monoclinic CuGaO2 (space group C2), I-4 configuration by SevenNet-0 (machine-learned potential) (remark: doubtful: a label or description may not fit the structure that was computed) -> energy relative to the I-42d ordering -7.276 meV/atom
tetragonal Ba2SrInO (space group P4/mmm) by HSE06 -> bulk modulus 34 GPa
cubic LiNi2 (space group Fd-3m) by LDA -> min. optical phonon freq. at Γ (imag. as negative) 101.3 cm⁻¹
hexagonal MgSnSe2 (space group P-6m2) by PBEsol -> mass density 4.340 g/cm^3, avg. NN distance rNN 2.776 Å, lattice parameter along the a axis 4.808 Å, c-axis lattice parameter 5.752 Å, average Sn-site bond length (5 nearest neighbors) 2.816 Å
triclinic C6H8B2O4 (space group P-1) by N12-SX (remark: doubtful) -> directionally averaged hole effective mass (harmonic mean) 1.612 m_e
NbAsO5 (space group P4/nmm) by sX-LDA -> calculated bandgap energy 4.93 eV
tetragonal BeCd4Te5 (space group I-4) by PBEsol (remark: doubtful) -> mean electronic dielectric constant ε∞ 8.719, direction-averaged n(0) 2.953
Sc3S (space group Cmcm), +1.5% uniaxial strain along [010] by r2SCAN -> calculated bandgap energy 0.00 eV
hexagonal InSb (space group P63/mmc), pressure: 1 GPa by WC -> volume per atom 27.8 Å³/atom; vs experimental value: InSb (F-43m) at ambient pressure: volume 34.12 Å³/atom (diffraction)
rhombohedral KTaF6 (space group R-3m) by PET-MAD-S 1.6 (machine-learned potential) (remark: without LO-TO splitting) -> highest-frequency Γ mode without LO–TO splitting 691 cm⁻¹
Ta4PtCu3Al4 (space group Amm2), at 10 GPa by MACE-MPA-0 (machine-learned potential) -> volume per atom 14.2 Å³/atom
hexagonal RbCoO2 (space group P63/mmc) by PBEsol (remark: doubtful) -> mean electronic dielectric constant ε∞ 8.909, direction-averaged n(0) 2.985